Computed values

Crystal; Symmetry; Case; Method; Result; observed
2H-AlCuO2; P63/mmc; at 3 GPa; DFT-PBE; "a-axis lattice constant 2.866 Å; lattice constant c 11.43 Å; D_calc 5.005 g cm⁻³; average nearest-neighbor distance ⟨d_NN⟩ 1.893 Å"; "AlCuO2 (P63/mmc) at ambient pressure: a = 2.858, c = 11.293 Å (diffraction); AlCuO2 (rhombohedral, R-3m) at ambient pressure: density = 5.104 g/cm³ (X-ray)"
monoclinic Mg₅ZnS₆; C2/m; +1% uniaxial deformation along [100]; DFT-r2SCAN; "a-axis lattice constant 19.19 Å; b-axis lattice constant 3.652 Å; lattice constant c 6.329 Å; D_calc 3.016 g cm⁻³; average nearest-neighbor distance ⟨d_NN⟩ 2.574 Å; minimum distance from S to its nearest neighbors 2.562 Å"; -
rhombohedral AlBNAs; R3m; -1.5% isotropic strain within the (0001) plane; DFT-PBEsol; "a-axis lattice constant 3.202 Å; lattice constant c 16.33 Å; D_calc 4.353 g cm⁻³; average nearest-neighbor distance ⟨d_NN⟩ 1.780 Å; minimum distance from N to its nearest neighbors 1.580 Å; d_max from N to its first coordination shell 1.580 Å"; -
tetragonal TmEuHg₂Sn; P4₂/mnm; -; PBE+U; "a-axis lattice constant 8.092 Å; lattice constant c 8.449 Å"; -
tetragonal Ni₃MoF₁₂; I4/mmm; -; PBE+U; "a-axis lattice constant 7.887 Å; lattice constant c 7.840 Å"; -
tetragonal In₄PAsSb₂; I4̄; -0.75% isotropic strain within the (001) plane; DFT (LDA); "a-axis lattice constant 6.157 Å; lattice constant c 12.44 Å; D_calc 5.695 g cm⁻³; average nearest-neighbor distance ⟨d_NN⟩ 2.610 Å; minimum distance from As to its nearest neighbors 2.616 Å; d_max from As to its first coordination shell 2.616 Å"; -
orthorhombic Fe₅Ni; Cmmm; P = 7.5 GPa; DFT-PBEsol; "a-axis lattice constant 2.831 Å; b-axis lattice constant 11.70 Å; lattice constant c 3.911 Å; D_calc 8.667 g cm⁻³; average nearest-neighbor distance ⟨d_NN⟩ 2.401 Å; mean Fe-site bond distance (CN = 14) 2.571 Å"; -
monoclinic Zr₄Al₂SbP; Pm; -1.5% isotropic strain within the (001) plane; DFT-PBEsol; "a-axis lattice constant 5.353 Å; b-axis lattice constant 3.827 Å; lattice constant c 7.369 Å; D_calc 6.288 g cm⁻³; average nearest-neighbor distance ⟨d_NN⟩ 2.646 Å; minimum distance from P to its nearest neighbors 2.478 Å"; -
TbCo2P2; P4/nmm; -; DFT-PBE; "a-axis lattice constant 3.921 Å; lattice constant c 9.068 Å"; -
cubic perovskite potassium trifluoromanganate; Pm3̄m; non-spin-polarized; DFT-PBEsol; "a-axis lattice constant 3.939 Å; D_calc 4.104 g cm⁻³; average nearest-neighbor distance ⟨d_NN⟩ 2.132 Å"; "KMnF3 (Pm-3m): a = 4.189 Å (298 K, diffraction); KMnF3 (perovskite, Pm-3m): density = 3.38 g/cm³ (X-ray density)"
monoclinic HfPtSe₄; C2/m; -1% isotropic strain within the (100) plane; r2SCAN+rVV10; "a-axis lattice constant 13.54 Å; b-axis lattice constant 3.690 Å; lattice constant c 6.147 Å; D_calc 8.090 g cm⁻³; average nearest-neighbor distance ⟨d_NN⟩ 2.563 Å; minimum distance from Se to its nearest neighbors 2.538 Å"; -
tetragonal HfGeSi₄N₈; I4̄; +1.5% uniaxial deformation along [001]; DFT-PBEsol; "a-axis lattice constant 6.705 Å; lattice constant c 6.698 Å; D_calc 5.245 g cm⁻³; average nearest-neighbor distance ⟨d_NN⟩ 1.769 Å; minimum distance from Hf to its nearest neighbors 1.997 Å; d_max from Hf to its first coordination shell 1.997 Å"; -
trigonal cadmium metaarsenate; P3̄1m; +1% isotropic strain within the (0001) plane; DFT-PBEsol; "a-axis lattice constant 4.929 Å; lattice constant c 4.846 Å; D_calc 5.835 g cm⁻³; average nearest-neighbor distance ⟨d_NN⟩ 1.911 Å; minimum distance from As to its nearest neighbors 1.859 Å; d_max from As to its first coordination shell 1.859 Å"; unstrained CdAs2O6 (PbSb2O6 type, P-31m): a = 4.83, c = 4.87 Å
SrZrFe4; F-43m; -; DFT-PBE; "a-axis lattice constant 7.310 Å; D_calc 6.839 g cm⁻³; average nearest-neighbor distance ⟨d_NN⟩ 2.725 Å; minimum distance from Sr to its nearest neighbors 3.032 Å; d_max from Sr to its first coordination shell 3.165 Å"; -
hexagonal tungstia; P6/mmm; -; DFT-PBE; "a-axis lattice constant 7.459 Å; lattice constant c 3.834 Å; D_calc 6.251 g cm⁻³; average nearest-neighbor distance ⟨d_NN⟩ 1.919 Å; minimum distance from O to its nearest neighbors 1.917 Å; d_max from O to its first coordination shell 1.920 Å"; "a = 7.298, c = 3.899 Å (powder, diffraction); WO3 (P21/c): density = 7.16 g/cm³ (specific gravity)"
orthorhombic GeSi₂O₆; C222; -1.5% isotropic strain within the (001) plane; DFT-PBEsol; "a-axis lattice constant 5.066 Å; b-axis lattice constant 8.913 Å; lattice constant c 5.773 Å; D_calc 2.864 g cm⁻³; average nearest-neighbor distance ⟨d_NN⟩ 1.627 Å; minimum distance from O to its nearest neighbors 1.611 Å"; -